First-principles data

Calculations on Ir₂MgO₄ in Fd3̄m with DFT-r2SCAN yield a shear modulus μ of 46 GPa and a Young's modulus of elasticity of 128 GPa.

Calculations on As₄BrCa₂Pr₃ in R3̄m with DFT-HSE06 (remark: 4f levels left out) yield a computed bandgap energy of 0.14 eV.

Calculations on MnNi₂ in I4₁/amd with DFT-r2SCAN (remark: the magnetic order is undecided) yield a total magnetic moment per atom of 1.63 μB/atom.

Calculations on CuNa₂O₄Ti in C2/c with r2SCAN+U, with HSE06's ε∞ yield a static dielectric constant of 20.0.

With r2SCAN+rVV10, we obtain for Bi₇Pb₂Se in R3m a hyperbolic bandwidth of 0.00 eV, a C*ab of 2, a L* of 89, an a* (CIE 1976 L*a*b*) of -1, a yellowness (b*) of 2 and a lowest principal plasma energy of 1.58 eV.

Calculations on MoO₃ in P4mm with DFT-HSE06 yield a computed minimum vertical gap between the valence and conduction bands of 2.05 eV. Measurements on MoO3 (orthorhombic alpha-MoO3, Pnma) find a smallest direct gap of 3.2 eV (nanostructure, diffuse reflectance spectroscopy).

With DFT-r2SCAN, we obtain for Li3Mn3Sn2 in Cmmm a min(E_non-FM) − EFM of -85 meV per magnetic atom.

With DFT-r2SCAN, we obtain for B₁₀Ta₄Ti in Cmmm a volume of 9.0 Å^3/atom.

With optB86b-vdW, we obtain for GeS2 in P42/nmc a computed bandgap energy of 0.99 eV. In the lab, GeS2 (amorphous) shows an optical gap of 3.07 eV (298 K, Tauc gap).

With DFT-PBEsol, we obtain for the (061) face of Al₂B₆Fe₂Si in Cmmm an E_vac − EF of 4.70 eV.

Calculations on AsFePd in P2₁/m with DFT-r2SCAN yield a volume of 14.6 Å^3/atom.

With r2SCAN+rVV10, we obtain for CdMg₃Se₄ in P4̄3m a lattice thermal conductivity along the a axis at room temperature from the Boltzmann transport equation with r2SCAN of 8.50 W m-1 K-1, a lattice contribution to the thermal conductivity along b at room temperature (Boltzmann transport, r2SCAN meta-GGA) of 8.50 W m-1 K-1, a lattice thermal conductivity κL in the c direction at room temperature from the phonon BTE with the r2SCAN functional of 8.50 W m-1 K-1, a r2SCAN BTE mean free path Λ50 at 50% thermal conductivity accumulation at room temperature of 92.7 nm, a κL (avg., isotopically pure, 300 K, r2SCAN-BTE) of 8.86 W m-1 K-1 and a four-phonon contribution to the total scattering rate of heat-carrying phonons at room temperature (dispersion-corrected r2SCAN) of 17 %.

Calculations on the (010) face of AlGaRu in Fdd2 with DFT-r2SCAN yield an E_vac − EF of 4.49 eV.

Calculations on InPRb in C2/m with G0W0@r2SCAN (with r2SCAN's spin-orbit coupling added) yield a computed Eg^dir (G0W0+SOC) of 1.70 eV and a smallest vertical gap minus band gap by single-shot GW including spin-orbit effects of 0.35 eV.

With DFT-HSE06, we obtain for MgN₂Ru in Pna2₁ a total magnetic moment per atom of 0.00 μB/atom.

With r2SCAN+rVV10, we obtain for Ag₃As₄CsHg₂Se₁₂Sn in P4̄2c a r2SCAN BTE mean free path Λ50 at 50% thermal conductivity accumulation at room temperature of 8.3 nm and a fractional four-phonon contribution to the inverse lifetime of heat-carrying phonons at room temperature from Boltzmann transport theory at the r2SCAN level of 19.0 %.

With DFT-HSE06, we obtain for Pb3Bi3InTe8 in R-3m a computed bandgap energy of 0.00 eV.

With DFT-r2SCAN, we obtain for the (100) face of pyrite FeS₂ (spin polarisation off) a surface energy γ of 1.19 J/m².

Calculations on W3SiC in Cmcm with DFT-r2SCAN yield a heat of formation of 0.04 eV per atom.

With HSE06 with spin-orbit coupling, we obtain for Rb4Pd2PoSe2S in Pmm2 a CB-edge spin splitting Δc from HSE06 of 53 meV, a valley splitting at the valence band maximum (HSE06) of 0.000 meV and a difference between the minimum direct gap and the fundamental gap (HSE06+SOC) of 0.72 eV.

With r2SCAN+rVV10, we obtain for In3W2Se7 in P-6 a volume of 25.6 Å^3/atom.

With DFT-r2SCAN, we obtain for the (0001) face of Al₂O₄Pt₅ in R3m an E_vac − EF of 4.64 eV.

With DFT-PBEsol, we obtain for N₂O₉Si₂Ta₆ in P3̄m1 a total magnetic moment per atom of 0.00 μB/atom.

Calculations on Sr2PaP3 in Immm with r2SCAN+rVV10 yield a volume of 26.4 Å^3/atom.

With DFT-r2SCAN, we obtain for the (110) face of FeMo₄Re₂Ta₃ in P4/mmm an E_vac − EF of 4.69 eV.

With DFT-r2SCAN, we obtain for Ca₃Pr₅Zn₄ in P4/mmm (remark: 4f moments left out) a maximum local moment m_max of 0.25 μB, a volume magnetization μ0M of 0.00 T, a Fermi-level spin polarization magnitude of 0.00 % and a min(E_non-FM) − EFM of -17 meV per magnetic atom.

Calculations on the (100) face of rock salt CHf with DFT-r2SCAN yield a surface energy γ of 1.86 J/m². Measurements on CHf (phase not stated) find a mean surface energy of 2.13 J/m² (1723 K, multiphase equilibrium).

With DFT-r2SCAN, we obtain for 2H delafossite AlCuO₂ (temperature: 300) a lattice thermal conductivity κL in the c direction at room temperature from the phonon BTE with the r2SCAN functional of 79.63 W m-1 K-1. Experiment gives AlCuO2 (delafossite, R-3m) a thermal conductivity of 3.5 W/(m K) (298 K).

With r2SCAN, from the optical spectrum, we obtain for Cl₄Cu₇S₃ in Cm a Drude plasma frequency of 2.18 eV.

With r2SCAN+rVV10, we obtain for LuMgPt2Bi2 in P-4m2 a compression modulus of 99 GPa.

Calculations on MgSSeZn in P3m1 (temperature: 300, mass of: Mg, mass: 54.9) with Boltzmann equation in PET-MAD, on a structure that the potential relaxed and DFT didn't, with Mg's mass set to 54.9 yield a wave-like tunneling fraction of κL at room temperature from the Boltzmann transport equation with a machine learning potential and one element's atomic mass altered of 0.79 %, a proportion of heat-carrying phonon scattering due to 4-phonon interactions at room temperature (Peierls-Boltzmann equation, machine-learning force field, one element assigned a different mass) of 10.7 %, a mean free path above which phonons carry half of the heat at room temperature (Boltzmann transport equation, machine-learned potential, altered mass for one element) of 137.1 nm, a lattice thermal conductivity along the a axis at room temperature from the Boltzmann transport equation using a machine learning interatomic potential, with the mass of one element altered of 17.60 W m-1 K-1, a lattice thermal conductivity along the b axis at room temperature from the Boltzmann transport equation using a machine-learning potential with the atomic mass of one element changed of 17.60 W m-1 K-1 and a lattice thermal conductivity along the c axis at room temperature (BTE, machine-learning potential) with the atomic mass of one element changed of 10.45 W m-1 K-1.

With DFT-r2SCAN, we obtain for Al₃Ge₂Os₃ in P4/mmm a heat of formation of -0.29 eV per atom.